DFT results

At the LDA level, Ru2GeHf (space group P4/mmm) (remark: doubtful) shows a density of states within about 0.2 eV of the Fermi level of 0.313 states/eV per atom.

According to PET-OMAD-S (machine-learned potential), half-Heusler LiInGe (space group F-43m) has a bulk modulus of 46 GPa.

According to LDA, ZrCO4 (space group I4_1/amd) has a bulk modulus of 238 GPa.

At the PET-OMAD-S (machine-learned potential) level, Ca6AsP2I3 (space group C2/m) shows a shear modulus (Hill average) of 20.45 GPa, a Young's modulus (Hill average) of 50.65 GPa, a highest zone-centre vibration of the computed cell of 268.6 cm⁻¹, an energy of mixing from Ca2PI and Ca2AsI in the R-3m structure of 0.242 meV/atom, a Poisson's ratio (Hill average) of 0.238 and a longitudinal speed of sound in a polycrystal of 4.053 km/s.

According to PET-OMat-S (machine-learned potential), rock-salt CaSe (space group Fm-3m) (remark: without LO-TO splitting) has a highest zone-center phonon of 169 cm⁻¹. When it is measured, the highest zone-centre phonon is 168 cm⁻¹ (single crystal, infrared reflection).

At the PBEsol level, MoIrCo2 (space group P4/mmm) shows a volume of 12.3 Å³ per atom.

According to PBEsol, TiMo2CN2 (space group P-6m2) has a lowest optical phonon at the zone centre (negative if imaginary) of 190.5 cm⁻¹, a resistivity from phonons at 300 K (in the basal plane) of 19.59 μΩ cm, a resistivity from phonons at 300 K (along c) of 112.1 μΩ cm, an electron-phonon coupling constant λ of 0.249 and an electrons' mean free path at 300 K of 9.125 nm.

At the PBEsol level, antifluorite dilithium sulfide shows an elastic constant C44 of 34.17 GPa, a Poisson's ratio (Hill average) of 0.185, a longitudinal speed of sound in a polycrystal of 7.178 km/s, a transverse speed of sound in a polycrystal of 4.464 km/s and an elastic Debye temperature of 593.0 K.